Compound	Space group	System	observed	Method	Remark	Result
orthorhombic AlGaNP	Pmn21	-	-	DFT (r2SCAN)	-	ΔHf -0.57 eV/atom
monoclinic GaCa4LiAs4 (010)	Cm	4.2 Å film	-	HSE06@PBE	-	ionization energy 4.87 eV
TiWCP	R3m	(11-20) surface, 9.4 Å film	-	PET-OMat-S (machine-learned potential)	-	E_surf 1.92 J/m²
Co2Ag2SiGe3	Pm	-	-	DFT (PBEsol)	-	mean atomic volume 14.8 Å3/atom
monoclinic GeSi3O8	C2	Ag_Si (site 2 of 2), 1 in 6	-	DFT (PBEsol)	-	total magnetization of the cell 1 Bohr magnetons; maximum local spin moment 0.105 Bohr magnetons
Pb3C2Ge	P3m1	(11-20) surface, 5.9 Å film	-	DFT (PBEsol)	-	E_surf -0.09 J/m²
NaI	-	(110) film, about 11 Å thick, with Li for the outermost Na	-	HSE06@PBE	-	electron affinity χ 2.45 eV
Ni6Al5In4	R3	-	-	DFT (PBE)	-	calculated band-gap energy 0.00 eV
monoclinic Pd2GeSi	Cm	-	-	DFT-LDA	-	lattice constant a 12.17 Å; unit-cell parameter b 6.991 Å; lattice constant c 5.585 Å; ρ 8.766 g/cc; average nearest-neighbor distance ⟨dNN⟩ 2.433 Å; β angle of the conventional unit cell 90.10 °
monoclinic Al5Ni	C2/m	under +4.5% of biaxial strain in the (001) plane ({111} on the underlying cubic axes)	-	DFT (PBEsol)	-	electronic density of states near the Fermi level (within about 0.4 eV) 0.414 states/eV per atom
Th3Si2	P4/mbm	-	a = 7.835, c = 4.154 Å (diffraction), density = 9.8 g/cm³ (X-ray)	DFT (r2SCAN)	-	lattice constant a 7.855 Å; lattice constant c 4.169 Å; ρ 9.713 g/cc; average nearest-neighbor distance ⟨dNN⟩ 2.874 Å; minimum atomic pair distance r_min 2.498 Å
tetragonal Fe2BaPAs	I4mm	K_Ba, 1 in 5	-	DFT (r2SCAN)	-	substitution energy 1.38 eV
monoclinic In5Al3P2As2Sb4	Cm	-	-	PET-OMat-S+D3(BJ) (machine-learned potential)	-	bulk modulus B0 54 GPa
orthorhombic AlB3P2Sb2	Cmm2	Si_B (next to 2 P and 2 Sb), 1 in 12	-	DFT (PBEsol)	-	electronic density of states near the Fermi level (within about 0.4 eV) 0.130 states/eV per atom
cubic ZnMn	Pm-3m	Ga_Zn, 25% Ga	-	DFT (PBE)	-	electronic density of states near the Fermi level (within about 0.4 eV) 0.619 states/eV per atom; spin polarization near EF -45.17 %; total magnetization of the cell 10.27 Bohr magnetons; maximum local spin moment 2.524 Bohr magnetons
AlAg	P4/mmm	-	-	DFT (PBE)	-	electronic density of states near the Fermi level (within about 0.4 eV) 0.358 states/eV per atom; isotropically averaged Drude plasma energy 8.528 eV; intraband plasma energy for polarisation parallel to the basal plane 8.530 eV; c-axis unscreened plasma energy 8.525 eV; direction-averaged resistivity scaling figure of merit (ρ0λ) 8.005 10⁻¹⁶ Ω m²; ab-plane ρ × λ 7.872 10⁻¹⁶ Ω m²
hexagonal Cd3Se2Te	P63mc	-	-	DFT (PBEsol)	-	mean atomic volume 30.2 Å3/atom
tetragonal GaFe2PrSb (100)	I4mm	4.1 Å film	-	DFT-LDA	doubtful	average nearest-neighbor distance ⟨dNN⟩ 2.403 Å; slab thickness d between the centres of the outermost atoms 3.554 Å; minimum atomic pair distance r_min 2.287 Å
Y2Pd2Pb	P4/mbm	-	volume = 21.95 Å³/atom (diffraction)	DFT (r2SCAN)	-	mean atomic volume 22.5 Å3/atom
fluorite-type SrCl2	Fm-3m	-	band gap = 7.5 eV	DFT (PBEsol)	-	calculated largest gap near EF 5.263 eV; calculated HOMO-LUMO gap 5.263 eV
CSi3	P3m1	neutral C vacancy (site 2 of 2), under -0.5% of biaxial strain in the (0001) plane, 32-atom cell	-	DFT (PBEsol)	doubtful: a label or description may not fit the structure that was computed	electronic density of states near the Fermi level (within about 0.4 eV) 0.190 states/eV per atom
BaSrHfZrO6	I-4	(100) surface, 11.7 Å film	-	DFT (PBE)	-	calculated min. direct gap 3.721 eV
trigonal ZnCdO2	P3m1	Ga_Zn, 1 in 9	-	DFT (PBEsol)	-	lattice constant a 3.374 Å; lattice constant c 5.666 Å; ⟨dNN⟩ (dopant site, 4-fold coordination) 1.900 Å; relative change in volume per atom 0.185 %
rhombohedral Al7P2As5	R3m	Sn_Al (site 7 of 7), 1 in 28	-	DFT (PBE)	-	calculated HOMO-LUMO gap 0.000 eV